DFT results

formula  measured  functional  a-axis lattice constant [angstrom]  unit-cell parameter b [angstrom]  unit-cell parameter c [angstrom]
perovskite BaZrS3  a = 7.056, b = 9.962, c = 6.996 Å (distorted perovskite (GdFeO3 type), single crystal, 100 K, Pnma setting, single-crystal X-ray diffraction, on the paper's own axes)  r2SCAN  7.129  10.025  7.039